tetragonal Au4Cr (space group No. 87) / DFT (PBEsol) / DOS within ~0.2 eV of EF: 0.502 states/eV per atom / DOS spin polarization near EF: 28.49 % / max. atomic spin moment ms: 3.537 Bohr magnetons; vs measured: ordered moment 3.2 μB (Au4X structure, for Cr, literature magnetic measurement)
Cu3In2GaSe6 (space group P-4m2) / revPBE+D3(BJ) (remark: without LO-TO splitting) / highest phonon wavenumber at q = 0 (without LO–TO splitting): 241 cm⁻¹
wurtzite ClCu (space group No. 186), [11-20] axis strained uniaxially by -3% / SevenNet-l3i5+D3(BJ) (machine-learned potential) / average volume per atom: 19 Å³/atom; vs measured: unstrained ClCu (P63mc): volume 21.25 Å³/atom (diffraction)
orthorhombic MoW5 (space group No. 65) / EAM (force field) / average volume per atom: 16 Å³/atom